First-principles data

DFT-r2SCAN gives AlLiSiS<sub>4</sub> (I-4) an energy of formation of -1.16 eV/atom. DFT-r2SCAN predicts that LiAlSi3C4 (Pmn21) has a computed band gap of 2.62 eV. r²SCAN+U predicts that Na3Ni2SbO6 (C2/m) has a largest atomic moment of 1.70 μB, a magnetisation of 0.00 T and a lead of parallel spins over the best other order of -2 meV per magnetic atom. DFT-r2SCAN predicts that germanium ditelluride (I-42d) has an energy of formation of -0.04 eV/atom. TASK predicts that HfSeS (P2<sub>1</sub>/m) has a computed excess of the least direct gap over the band gap in TASK of 0.19 eV. DFT-r2SCAN predicts that the (110) surface of Ta3Ge (Cmcm) has a work function of 3.50 eV. Boltzmann equation in r²SCAN+rVV10 gives ZrSn2Se4 (R-3m) a share of the lattice thermal conductivity that is tunnelling between modes at 300 K by the Boltzmann equation in r2SCAN of 1.53 % and a mean width of the phonons, as a share of their frequency, at 300 K by the Boltzmann equation in r2SCAN of 1.35 %. r²SCAN+rVV10 predicts that C<sub>20</sub>H<sub>56</sub>Br (C2) has an energy of formation of -0.19 eV/atom. Boltzmann equation in the hybrid HSE06 gives SnCdCuRb<sub>4</sub>Sb (Pmma) (temperature: 300) a mean width of the phonons, as a share of their frequency, at 300 K by the Boltzmann equation in HSE06 of 5.43 %. PBE0 gives silica (C2/c) a computed band gap of 8.48 eV. Experimentally, SiO2 (amorphous, fused silica) has a band gap of 9.0 eV (298 K). DFT-r2SCAN predicts that Co2FeGa (Fm-3m) has a largest atomic moment of 2.95 μB, a magnetisation of 1.32 T, a size of the spin polarisation at Fermi level of 6 % and a lead of parallel spins over the best other order of 149 meV per magnetic atom. In the lab, it shows a saturation moment per atom of 1.26 μB. DFT-r2SCAN predicts that ZnAg<sub>2</sub>SiO<sub>4</sub> (P2<sub>1</sub>) has a density of 5.90 g/cm³, an energy above competing phases of 26 meV/atom and a cohesive energy of 4.50 eV/atom. Boltzmann equation in PET-MAD, on a structure that the potential relaxed and DFT didn't predicts that Rb2TlBiTe3 (P213) (temperature: 300) has a share of the lattice thermal conductivity that is tunnelling between modes at 300 K by the Boltzmann equation in a learned potential of 31.37 %, a share of the heat-carrying phonons' scattering that is by four-phonon collisions at 300 K by the Boltzmann equation in a learned potential of 10.3 %, a free path beyond which half of the heat is carried at 300 K by the Boltzmann equation in a learned potential of 9.1 nm, a lattice thermal conductivity along a at 300 K by the Boltzmann equation in a learned potential of 0.31 W/(m K), a lattice thermal conductivity along b at 300 K by the Boltzmann equation in a learned potential of 0.31 W/(m K) and a lattice thermal conductivity along c at 300 K by the Boltzmann equation in a learned potential of 0.31 W/(m K). DFT-HSE06 predicts that Y<sub>2</sub>CSe (R-3m) has an energy of formation of -1.34 eV/atom. G₀W₀@r²SCAN, with spin-orbit coupling where it matters, at 300 K gives silicon carbide (Pbca) (start: r²SCAN, carriers: holes) a density-of-states mass of the holes by G0W0 of 1.00 mₑ. DFT-r2SCAN gives CuRh<sub>5</sub>Y<sub>6</sub> (Cmmm) a density of 7.65 g/cm³, an energy above competing phases of 12 meV/atom, a cohesive energy of 5.42 eV/atom and a states at Fermi level of 0.53 per eV per atom. r²SCAN, for the best-conducting or the mean polarisation gives Ca2Al3Zr14N19 (R3m) (remark: above a zero of ε1 at 0.38 eV that is too damped to count) an energy of the lowest plasmon for the best-conducting or the mean polarisation of 14.96 eV. DFT-r2SCAN gives chalcopyrite ZnSiSb<sub>2</sub> (temperature: 300) a lattice thermal conductivity in its best direction at 300 K by the Boltzmann equation in r2SCAN of 20.89 W/(m K), a mean lattice thermal conductivity with one isotope of each element at 300 K by the Boltzmann equation in r2SCAN of 21.06 W/(m K), a share of the heat-carrying phonons' scattering that is by four-phonon collisions at 300 K by the Boltzmann equation in r2SCAN of 13.4 %, a free path beyond which half of the heat is carried at 300 K by the Boltzmann equation in r2SCAN of 407.0 nm, a lattice thermal conductivity along a at 300 K by the Boltzmann equation in r2SCAN of 20.89 W/(m K) and a lattice thermal conductivity along b at 300 K by the Boltzmann equation in r2SCAN of 20.89 W/(m K). DFT-PBEsol predicts that the (1 1 5) surface plane of Zn<sub>7</sub>Ag<sub>11</sub>Pd<sub>2</sub> (P4/mmm) has a work function of 4.69 eV. DFT-r2SCAN gives Nb<sub>5</sub>TaBa<sub>3</sub>Si<sub>4</sub>O<sub>26</sub> (Cm) a volume of 14.1 Å³/atom. r²SCAN+rVV10 predicts that ordered HgTa<sub>0.5</sub>Nb<sub>0.5</sub>HS<sub>2</sub> (P-6m2) has a shear modulus of 24 GPa and a Young's modulus of 61 GPa. DFT-r2SCAN gives aluminum chloride (R-3c) an energy of formation of -1.63 eV/atom. Experiment gives AlCl3 (C2/m) a formation enthalpy of -704 kJ/mol (298 K). DFT-r2SCAN gives LaTmSc2O6 (Pmc21) a volume of 12.6 Å³/atom. DFT-r2SCAN gives Al<sub>2</sub>Ca<sub>3</sub>Si<sub>3</sub>S<sub>12</sub> (Ia-3d) a volume of 20.2 Å³/atom. DFT-r2SCAN gives Be<sub>2</sub>Zr<sub>5</sub>ScB<sub>10</sub> (C2/m) a shear modulus of 208 GPa and a Young's modulus of 470 GPa. DFT-HSE06 gives LaCuZnP2 (P3m1) a computed band gap of 0.49 eV. r²SCAN+rVV10 gives Pr<sub>3</sub>Ca<sub>2</sub>As<sub>4</sub>Br (R-3m) a volume of 27.9 Å³/atom. DFT-r2SCAN gives AlAgMg (Cmcm) a volume of 18.0 Å³/atom. DFT-r2SCAN gives CuSrSi (P6<sub>3</sub>/mmc) a shear modulus of 29 GPa and a Young's modulus of 75 GPa. DFT-HSE06 gives ordered Zr<sub>0.25</sub>Ti<sub>0.75</sub>O<sub>2</sub> (P2) a volume of 10.7 Å³/atom. DFT-r2SCAN gives Zr<sub>3</sub>B<sub>3</sub>N (P-3m1) a density of 6.43 g/cm³, an energy above competing phases of 59 meV/atom, a cohesive energy of 6.98 eV/atom and a states at Fermi level of 0.27 per eV per atom. DFT-r2SCAN predicts that AuMgSb (P6<sub>3</sub>mc) has a net moment of 0.00 μB/atom.